At the DFT (r2SCAN) level, Cs3VO4 in Pnma shows an E_f of -2.36 eV/atom.

According to r2SCAN+rVV10, CsSbTe2 in R3m, no. 160 has a bulk modulus B0 of 29 GPa.

At the DFT (r2SCAN) level, π-SmBO3 in C2/c shows a bulk modulus B0 of 171 GPa.

At the DFT (r2SCAN) level, CuGdO3 in R-3c, no. 167 shows an elastic shear modulus of 77 GPa and a Young's modulus E of 203 GPa.

At the hybrid DFT (HSE06) level, Ge3Mo2O12 in P2/m, no. 10 shows a calculated smallest direct gap of 2.61 eV and a calculated band-gap energy (incl. SOC) of 2.61 eV.

According to DFT (r2SCAN), Th3Cu3Sb4 in I-43d has an E_f of -0.66 eV/atom.

According to r2SCAN+rVV10, the (11-20) surface of Fr3SbTe3 in R3m (remark: about 1.4 eV more on a face of like energy) has an ionization potential (semilocal DFT) of 2.84 eV and a semilocal electron affinity χ = E_vac − EC of 1.36 eV.

According to r2SCAN+rVV10, F3H3Hg2O2 in P21, no. 4 has a ρ of 7.08 g cm⁻³, an energy above the convex hull of competing phases of 30 meV/atom and a cohesion energy of 2.94 eV/atom.

According to DFT (r2SCAN), Mg2NiRhSb2 in P-4m2 has a bulk modulus B0 of 99 GPa.

According to DFT (r2SCAN), Al2Se5Zn2 in P21, no. 4 has a volume of 24.1 Å^3/atom.

According to r2SCAN+rVV10, Li4GeSe4 in Pnma has a magnetic moment per atom of 0.00 Bohr magnetons per atom.

At the DFT (r2SCAN) level, LaY2O4 in Cmcm shows a magnetic moment per atom of 0.00 Bohr magnetons per atom.

At the DFT (r2SCAN) level, In7Pd6Rh2Zn (110) in P4/mmm, no. 123 (remark: on (110), next to Rh) shows a r²SCAN barrier height ΔE‡ for dissociating adsorbed H2 of 0.02 eV, a H2 dissociated-state energy with the fragments next to each other (r2SCAN meta-GGA) of -0.56 eV and a r2SCAN TS energy for H2 dissociation relative to the gas-phase molecule and clean surface of -0.51 eV.

According to DFT (r2SCAN), the H interstitial in CuNi5Pt5Ru in Pmmm, no. 47 has a binding energy for single-H insertion of -0.19 eV, a relaxation volume Ω_rel of an interstitial hydrogen atom of 1.4 Å^3, a change in total magnetic moment of the cell on adding one H atom of -1.24 μB and a decrease in total magnetic moment on adding one H atom of 1.24 μB.

According to DFT (r2SCAN), AlPt in P63/mmc, no. 194 has an E_f of -0.96 eV/atom. When AlPt (P213) is measured, the formation enthalpy is -199.9 kJ/mol (quoted from the de Boer and Pretorius compilations).

At the DFT (r2SCAN) level, Ga4LiRh8Sc3 (100) in Pm-3m, no. 221 shows a surface energy σ of 2.07 J/m^2.

At the r2SCAN+U level, Fe15InO48Si15Y in P1, no. 1 shows a bulk modulus B0 of 79 GPa.

At the DFT (LDA) level, Au3PdY2 in P4mm, no. 99 shows an E_f of -0.90 eV/atom.

At the rev-vdW-DF2 level, MoNb6O20Ti in Pm, no. 6 shows a ρ of 4.36 g cm⁻³ and an energy above the convex hull of competing phases of 41 meV/atom.

According to r2SCAN+rVV10, the (0001) surface of CaY2Te4 in R-3m has a surface energy σ of 0.13 J/m^2.

At the DFT (r2SCAN) level, Ca16Hf15O48Te in P1, no. 1 shows a bulk modulus B0 of 165 GPa.

According to r2SCAN+rVV10, As5Mo3Te2 in I4/mmm, no. 139 has an E_f of -0.24 eV/atom.

According to r2SCAN+U, GeNi2O4 in Imma, no. 74 has a magnetic moment per atom of 0.00 Bohr magnetons per atom.

At the DFT (r2SCAN) level, AgO2Pt in Pmmm, no. 47 shows an E_f of -0.38 eV/atom.

At the r2SCAN+rVV10 level, Cs2Nb3O10Sr2 in I4/mmm, no. 139 shows a bulk modulus B0 of 95 GPa.

At the hybrid DFT (HSE06) level, monoclinic double perovskite NbO6ScSr2 shows a volume of 13.0 Å^3/atom.

At the r2SCAN+rVV10 level, Ru8Sn3Ti5 in Pm-3m, no. 221 shows a magnetic moment per atom of 0.00 Bohr magnetons per atom.

According to r2SCAN+rVV10, Br2ClLa (100) in P21/m, no. 11 has an ionization energy of 7.57 eV.

According to DFT (r2SCAN), a neutral vacant O site in BiKNa11Nb3O16 in P1, no. 1 has a total magnetic moment difference (cell with one vacancy minus perfect cell) of 0.00 μB.

At the hybrid DFT (HSE06) level, InO4P in Pnma, no. 62 shows a calculated band gap Eg of 4.88 eV. In experiments on InO4P (orthorhombic, Cmcm), the band gap is 4.5 eV.

According to DFT (r2SCAN), the (001) surface of SrAg6As2 in P4/mmm has a DFT-r2SCAN COOH adsorption energy of -0.89 eV, a DFT-r2SCAN HCOO adsorption energy of -1.94 eV and a r²SCAN relative adsorption energy ΔΔE_ads(COOH − HCOO) of 1.050 eV.

According to hybrid DFT (HSE06), B6O13Zn4 in I-43m, no. 217 has a calculated band gap Eg of 5.44 eV. Measurements on it find a band gap of 5.8 eV.